Computed values

Crystal	Symmetry	Theory	Volume [Å³/atom]	lab value
KPd₄P	P4/mmm, no. 123	DFT (r2SCAN)	20.9	-
ScTi2B4C	R-3m	DFT (r2SCAN)	9.5	-
Li2MnO2	P-3m1	DFT (r2SCAN)	9.1	volume 9.38 Å³/atom (diffraction)
Ho₂Ni₃B₆	Cmmm, no. 65	DFT (r2SCAN)	10.3	-
ZrRe	Pm-3m	r²SCAN+rVV10	17.7	-
Li₅PaO₅	C2/m, no. 12	DFT (r2SCAN)	11.5	-
Heusler ScPd2Sn	Fm-3m	DFT (r2SCAN)	17.5	volume 17.19 Å³/atom (diffraction)
Mg₂ZnTeO₆	P1̄, no. 2	DFT (r2SCAN)	11.2	-
wolframite-type MgMoO₄	P2/c, no. 13	DFT (r2SCAN)	10.9	MgMoO4 (C2/m): volume 13.23 Å³/atom (293 K, diffraction)
Sr₃Ti₄P₂O₆	P4/mbm, no. 127	DFT (r2SCAN)	14.2	-
YMgPd₂	Fm3̄m, no. 225	DFT (r2SCAN)	18.9	-
Nb2N3	Immm	DFT (r2SCAN)	12.1	-
AlSBr	Pnma, no. 62	r²SCAN+rVV10	25.4	-
HgNiF₆	R3̄m, no. 166	r²SCAN+U	11.5	-
KGa₂Al₂	I4/mmm, no. 139	DFT (r2SCAN)	21.2	-
LiZn4N3	R-3m	DFT (r2SCAN)	12.1	-
CsGeBr₃	Amm2, no. 38	r²SCAN+rVV10	34.6	-
SnBrF	Pnma, no. 62	r²SCAN+rVV10	23.0	-
SrBeSbH	P3m1, no. 156	r²SCAN+rVV10	18.9	-
Lu₂IrSiTe	P6₃/mmc, no. 194	DFT (r2SCAN)	22.8	-
InSeCl	Pmmn, no. 59	HSE06+D3	24.9	-
K₃Si₃B₂O₁₀Cl	P1, no. 1	DFT (r2SCAN)	13.7	-
(NO₂)BrF₆	P1, no. 1	r²SCAN+D4	14.0	-
KBF4	F-43m	r²SCAN+rVV10	16.1	KBF4 (Pnma): volume 13.90 Å³/atom (diffraction)
LiN	Immm, no. 71	DFT (r2SCAN)	9.0	-
La₄AuO₄I₃	Amm2, no. 38	rev-vdW-DF2	24.2	-
K₂LaF₅	P4/mmm, no. 123	r²SCAN+rVV10	18.0	-
Chevrel-phase YMo6S8	R-3	DFT (r2SCAN)	18.2	-
ZnSiSbAs	Cc, no. 9	DFT (r2SCAN)	24.3	-
RuMo₂Se₄	P1̄, no. 2	DFT (r2SCAN)	21.8	-
AgSnSb	P2₁3, no. 198	DFT (PBEsol)	24.8	-
(H₃O)UVO₆	P2₁/c, no. 14	r²SCAN+rVV10	11.4	-